DFT results

Within PET-OMat-S (machine-learned potential), rhombohedral Cd$_{3}$Zn$_{2}$Se$_{2}$Te$_{3}$ in R3m is found to have a bulk modulus of 41 GPa.
Within DFT (PBEsol), tetragonal Cs$_{2}$SeI$_{4}$ in I4/mmm (with the lattice vectors of Cs$_{2}$TeI$_{4}$) (remark: without LO-TO splitting) is found to have a highest zone-center phonon of 151 cm⁻¹.
tetragonal Mo$_{2}$Ga in I4/mmm was studied in DFT-LDA, where its formation energy equals -0.1 eV per atom.
tetragonal TiTaNiAu in P4mm was studied in DFT-LDA, where its formation energy equals -0.3 eV per atom.
rhombohedral InGaN$_{2}$ in R$\bar{3}$m was studied in PET-MAD-S 1.6 (machine-learned potential), where its mean lattice thermal conductivity at 300 K equals 5.832 W/(m K), its lattice thermal conductivity across the c axis at 300 K equals 5.567 W/(m K), its lattice thermal conductivity along the c axis at 300 K equals 6.364 W/(m K) and its mean lattice thermal conductivity at 300 K with a single isotope of each element equals 5.843 W/(m K).
Ga2Se2Te in I41md (+1% uniaxial strain along [001]) was studied in r2SCAN meta-GGA, where its static dielectric constant equals 9.
Within HSE06 hybrid DFT, Fe2Co2PtNi in P4/mmm is found to have a volume of 12 Å³ per atom.
Within r2SCAN meta-GGA, tetragonal Sc$_{3}$InN$_{4}$ in I4/mmm (+1% uniaxial deformation along [001]) is found to have a lattice constant a of 4.536 Å, a lattice constant c of 9.214 Å, a density of 5.356 g/cm³, a mean distance to the nearest neighbour of 2.251 Å, a shortest distance from Sc to its first shell of neighbours of 2.221 Å and a longest distance from Sc to its first shell of neighbours of 2.304 Å.
Within r2SCAN meta-GGA, ZrNbSb in I4/mmm (+2% biaxial strain in the (100) plane, other dimensions held) is found to have a lowest optical phonon at the zone centre (negative if imaginary) of 83.15 cm⁻¹.
tetragonal BaRhIrSi$_{2}$ in I$\bar{4}$m2 was studied in r²SCAN+rVV10+SOC, where its volume equals 20 Å³ per atom.
Within EV93, cubic Hf$_{3}$TiRh$_{4}$Bi$_{4}$ in P$\bar{4}$3m is found to have an electron effective mass of 0.44 electron masses.
Within r²SCAN+D3(BJ)-ATM, rhombohedral LaAlO3 in R-3c (-3% biaxial strain in the (0001) plane) (remark: without LO-TO splitting) is found to have a highest zone-center phonon of 838 cm⁻¹.
Within HSE06 hybrid DFT, rhombohedral TlAlPAs in R3m is found to have a formation energy of -0.2 eV per atom.
Within optB86b-vdW, α-PbBiVO$_{5}$ (-1% uniaxial deformation along [001]) is found to have a calculated band gap of 2.8 eV.
Experimentally, MgGeO3 (R-3) has a highest zone-centre phonon of 722 cm⁻¹ (powder, Raman and infrared spectroscopy). CaIrO3-type magnesium metagermanate was studied in PET-OMAD-S (machine-learned potential) (remark: without LO-TO splitting), where its highest zone-center phonon equals 722 cm⁻¹.
ε-Fe2N-type divanadium carbide was studied in r2SCAN meta-GGA, where its lowest optical phonon at the zone centre (negative if imaginary) equals 190.8 cm⁻¹.
Within rev-vdW-DF2, trigonal Nb$_{5}$VCN$_{5}$ in P3m1 is found to have a density of states within about 0.4 eV of the Fermi level of 0.314 states/eV per atom.
tetragonal AlBN$_{2}$ in P$\bar{4}$m2 (at 6 GPa) was studied in DD-RSH-CAM, where its calculated smallest direct gap equals 5.327 eV.
rhombohedral CsSr$_{2}$O$_{6}$I in R$\bar{3}$ was studied in MN15, where its calculated band gap equals 6.2 eV.
CuAu-type silver indium sulfide was studied in r2SCAN meta-GGA, where its lowest optical phonon at the zone centre (negative if imaginary) equals 39.51 cm⁻¹.
orthorhombic Mg$_{3}$Mn$_{2}$FePt$_{6}$ in Cmmm was studied in DFT (PBEsol) (remark: not the ground state; doubtful: it relaxed to a cell whose proportions differ from the given one's by over 8%), where its density of states within about 0.4 eV of the Fermi level equals 0.563 states/eV per atom, its spin polarisation near the Fermi level equals -28.80 %, its shear modulus (Hill average) equals 71.33 GPa, its Young's modulus (Hill average) equals 185.9 GPa, its highest zone-centre vibration of the computed cell equals 316.9 cm⁻¹ and its largest spin moment on one atom equals 3.709 μB.
hexagonal Ti$_{4}$N$_{2}$PSe in P$\bar{6}$m2 was studied in r2SCAN meta-GGA, where its formation energy equals -1.6 eV per atom.
Within HSE06 hybrid DFT, SrPbHf2S2O4 in Cm is found to have a calculated band gap of 3.0 eV.
orthorhombic Mg$_{2}$Cd$_{3}$ZnS$_{6}$ in C222 was studied in PET-OMAD-S (machine-learned potential), where its shear modulus (Hill average) equals 19.01 GPa, its Young's modulus (Hill average) equals 51.64 GPa, its Poisson's ratio (Hill average) equals 0.359, its longitudinal speed of sound in a polycrystal equals 4.718 km/s, its transverse speed of sound in a polycrystal equals 2.215 km/s and its elastic Debye temperature equals 261.1 K.
Within MACE-MPA-0 (machine-learned potential), rhombohedral TaIrRuAl in R3m is found to have a formation energy of -0.7 eV per atom.
Within PET-OMat-S (machine-learned potential), hexagonal ZrAu$_{2}$Al in P6$_{3}$/mmc is found to have an elastic constant C44 of 49.78 GPa, a Poisson's ratio (Hill average) of 0.351, a longitudinal speed of sound in a polycrystal of 4.111 km/s, a transverse speed of sound in a polycrystal of 1.969 km/s and an elastic Debye temperature of 248.0 K.
orthorhombic NbNiB$_{4}$ in Cmmm was studied in DFT (PBEsol), where its density of states within about 0.4 eV of the Fermi level equals 0.387 states/eV per atom, its shear modulus (Hill average) equals 138.8 GPa, its Young's modulus (Hill average) equals 356.8 GPa, its Poisson's ratio (Hill average) equals 0.285, its longitudinal speed of sound in a polycrystal equals 8.447 km/s and its transverse speed of sound in a polycrystal equals 4.628 km/s.
tetragonal K$_{5}$NaO$_{2}$Po in P4/mmm was studied in DFT-LDA, where its formation energy equals -1.1 eV per atom.
Within DFT (PBEsol), triclinic Ba$_{4}$Si$_{2}$SeS$_{7}$ in P1 is found to have a volume of 26 Å³ per atom.
Within B3PW91, cubic KNa$_{2}$Bi in Fm$\bar{3}$m (with the lattice vectors of KNa$_{2}$Sb) is found to have a calculated band gap of 1.2 eV.
tetragonal La$_{2}$YSn in P4/mmm was studied in PET-OMAD-S (machine-learned potential) (remark: without LO-TO splitting), where its highest zone-center phonon equals 145 cm⁻¹.
Within HSE06 hybrid DFT, trigonal Al$_{3}$P$_{2}$As in P3m1 (+0.75% equibiaxial strain in (0001)) is found to have a calculated band gap of 2.1 eV.